First-principles data

Compound	Space group	Method	Remark	Bulk modulus B_0 [GPa]	lab value
F4 Fr2 Ni1	I4/mmm, no. 139	PET-MAD-S 1.6 (machine-learned potential)	-	21	-
Al4 As1 Ga6 N3 P6	C2, no. 5	PET-OMAD-S (machine-learned potential)	-	100	-
Hf2 Ni4 Si4 Zr1	Immm, no. 71	DFT (PBEsol)	-	189	-
Ag5 Pd2	C2/c, no. 15	EAM (force field)	-	112	-
Cu1 Ti2 W1	P4/mmm, no. 123	PET-OMAD-S (machine-learned potential)	-	149	-
Al1 Rh2 Sc3	P4/mmm, no. 123	PET-OMAD-S (machine-learned potential)	-	110	-
Al2 Ni1	Fm-3m, no. 225	MACE-MPA-0 (machine-learned potential)	-	108	-
Pt2NiAl3	P4/mmm	r2SCAN meta-GGA	-	193	-
Hg1 Mg1 S4 Zn2	Cm, no. 8	DFT (PBEsol)	-	66	-
Pb3 S1 Se3 Sn1	Cm, no. 8	PET-OMat-S (machine-learned potential)	-	35	-
Co2 V2 Zn1	P4/mbm, no. 127	DFT (PBEsol)	-	206	-
B3 Ga1 P4	Amm2, no. 38	DFT (PBEsol)	-	125	-
Cu2 Ni2 Pd1 Sc1	Imm2, no. 44	PET-OMat-S (machine-learned potential)	-	148	-
SrRhZn	Pnma	PET-OMat-S (machine-learned potential)	-	62	-
Hf1 S2 Se4 Sn2	C2/m, no. 12	PET-OMat-S+D3(BJ) (machine-learned potential)	-	35	-
V3W3Cr2	Immm	DFT (PBEsol)	-	266	-
Ga1 Hf3 Mn2 Sb2 Zr1	Amm2, no. 38	PET-OMat-S (machine-learned potential)	not the ground state	93	-
Ge3 Mo1 Si3 W2	I4mm, no. 107	r2SCAN meta-GGA	-	204	-
Cu1 La8 Sn2	P-1, no. 2	DFT (PBEsol)	-	41	-
Cr1 P1 Ti1	P-62m, no. 189	DFT (PBEsol)	-	222	-
Al2 C2 Nb1 Zr3	P3m1, no. 156	PET-OMAD-S (machine-learned potential)	-	123	-
La6AlCrO2	Fm-3m	r2SCAN meta-GGA	doubtful: two programs disagree under PBEsol	65	-
Cu1 Ge4 La2 Ni1 Ru2	C222, no. 21	SevenNet-0 (machine-learned potential)	-	106	-
C1 In2 Ni6	Fm-3m, no. 225	DFT (PBEsol)	-	186	-
In1 Se3 Y4	I4/mmm, no. 139	r2SCAN meta-GGA	-	71	-
rubidium calcium fluoride (RbCaF3)	P4/mbm, no. 127	DFT-LDA	-	64	RbCaF3 (Pm-3m): bulk modulus = 50 GPa (295 K, high-pressure neutron powder diffraction)
Al1 Cu1 Pd2	I4/mmm, no. 139	PET-MAD-S 1.6 (machine-learned potential)	-	146	-
Bi2 Cd1 Mg1 Na1 Rb1	Pmm2, no. 25	DFT (PBEsol)	-	17	-
Ca1 Hg2 Mg1 S7 Zn3	Cm, no. 8	MACE-MPA-0 (machine-learned potential)	-	53	-
Ag2 Ba1 Ca1 Zn2	P-3m1, no. 164	DFT (PBEsol)	-	42	-
Al5 Hf1 Rh2	I4/mmm, no. 139	PET-MAD-S 1.6 (machine-learned potential)	-	128	-
O4 Ti1 W1	I41md, no. 109	DFT (PBEsol)	-	252	-